First-principles data

SevenNet-0 (machine-learned potential) predicts that lead iron tantalate [P4/mmm, no. 123] (-2.4% biaxial strain in the (110) plane) (remark: not the ground state) has an E$_{strained}$ − E$_{unstrained}$ of 12.10 meV/atom and a mean in-plane stress (negative in compression) of -6.378 GPa.

TM gives 8H-zinc sulphide (started as P63mc) a formation energy of -0.78 eV atom⁻¹. In experiments on ZnS (phase not stated), the formation enthalpy is -48.5 kcal/mol (298 K).

r²SCAN gives RuCrAs$_{2}$ [Pmc2$_{1}$, no. 26] a N(E) within ~0.2 eV of E$_{F}$ of 0.410 states/eV per atom, a spin polarization near the Fermi level of -34.87 % and a largest on-site spin moment of 3.034 μ_B.

PBEsol gives Fr$_{2}$NaLiSe$_{2}$ [P$\bar{4}$m2, no. 115] (-3% uniaxial strain along [100]) a volume of 31.2 Å³/atom.

r²SCAN predicts that PbZn7O8 [P3m1] (+3% biaxial strain in the (0001) plane) has a hole conductivity effective mass (directional harmonic mean) of 1.747 m₀, an E$_{strained}$ − E$_{unstrained}$ of 13.59 meV/atom and a mean in-plane stress (negative in compression) of 5.571 GPa.

optB86b-vdW predicts that Au$_{8}$Ag$_{3}$ [C2/m, no. 12] has a calculated bandgap of 0.00 eV.

GAM predicts that MnNiAl$_{2}$ [P4/mmm, no. 123] has a N(E) within ~0.2 eV of E$_{F}$ of 0.470 states/eV per atom, a mean Fermi speed of 4.642 10⁵ m/s, a spin polarization near the Fermi level of -13.96 % and a largest on-site spin moment of 3.268 μ_B.

GAM predicts that Sr6CTeCl6 [P4/mmm] has a formation energy of -1.50 eV atom⁻¹.

HSE06+D3 gives C$_{14}$H$_{8}$Fe$_{2}$N$_{6}$O$_{4}$S$_{4}$ [P$\bar{1}$, no. 2] a unit cell dimension a of 8.055 Å, a cell length b of 8.396 Å, a length of lattice vector c of 8.968 Å, a theoretical density of 1.861 g/cm³, an average nearest-neighbor distance ⟨d$_{NN}$⟩ of 1.261 Å and a distance from iron to the closest atom in its first coordination shell of 1.744 Å. As measured, it has a = 7.395, b = 8.274, c = 9.153 Å (single crystal, 273 K, single-crystal X-ray diffraction, on the paper's own axes).

LDA gives AuHg$_{4}$ [I4/mmm, no. 139] a N(E) within ~0.2 eV of E$_{F}$ of 0.401 states/eV per atom.

SevenNet-0+D3(BJ) (machine-learned potential) predicts that potassium hypomanganate [I$\bar{4}$2m, no. 121] has a frequency of the lowest Γ-point optical mode (negative values denote imaginary frequencies) of -56.41 cm^-1.

PET-OMat-S (machine-learned potential) predicts that Co$_{4}$Pt$_{5}$ [I4/mmm, no. 139] (remark: without LO-TO splitting) has an ω$_{max}$(Γ) of 202 cm^-1.

r²SCAN gives calcium bismuthide [R$\bar{3}$c, no. 167] an effective mass of electrons of 0.16 m₀.

OFR2 gives Sr$_{2}$PbH$_{8}$ [C2/m, no. 12] an effective mass of electrons of 0.68 m₀.

r²SCAN gives Cd$_{3}$Be$_{5}$S$_{4}$Se$_{4}$ [P3m1, no. 156] (at 8 GPa) a volume of 17.8 Å³/atom.

PBEsol gives TaCoNiAl$_{5}$ [Pmm2, no. 25] (on the lattice of TaNbNiAl5) a θ$_{D}$ from elastic constants of 417.1 K.

PBEsol predicts that a free-standing 2D crystal of In$_{2}$Si$_{2}$P$_{3}$Br$_{3}$ (on the lattice of Al2Si2P3Br3) has a calculated bandgap of 1.22 eV.

r²SCAN gives UFeGa [P-62m] (+0.8% uniaxial strain along [0001]) (remark: doubtful) a calculated bandgap of 0.00 eV.

r²SCAN predicts that UPb$_{3}$ [P4/mmm, no. 123] has a N(E) within ~0.4 eV of E$_{F}$ of 0.699 states/eV per atom and a largest on-site spin moment of 2.763 μ_B. When UPb3 (AuCu3 type, Pm-3m) is measured, the ordered moment is 1.7 μB (for U, neutron diffraction or Mössbauer).

r²SCAN gives FrKLiAuTe2 [P3m1] a formation energy of -0.98 eV atom⁻¹.

PBEsol predicts that cesium cyanide [R3m, no. 160] has an effective mass of electrons of 0.70 m₀.

OFR2 predicts that MgY$_{2}$Ag [P4/mmm, no. 123] has a volume of 24.8 Å³/atom.

r²SCAN gives Ga6AlN2As5 [Cm] a theoretical density of 5.321 g/cm³, an average nearest-neighbor distance ⟨d$_{NN}$⟩ of 2.220 Å, a unit cell dimension a of 12.42 Å, a cell length b of 3.801 Å, a length of lattice vector c of 11.25 Å and a lattice parameter β (conventional cell) of 94.95 degrees.

MACE-MPA-0 (machine-learned potential) predicts that NaCdCl$_{3}$ [R$\bar{3}$, no. 148] (on the lattice of NaCdBr3) has an elastic stiffness coefficient c$_{11}$ of 14.08 GPa, an elastic stiffness coefficient c$_{12}$ of 12.45 GPa, an elastic stiffness coefficient c$_{13}$ of -7.70 GPa, an elastic stiffness coefficient c$_{33}$ of -5.31 GPa and an elastic stiffness coefficient c$_{44}$ of 0.08 GPa.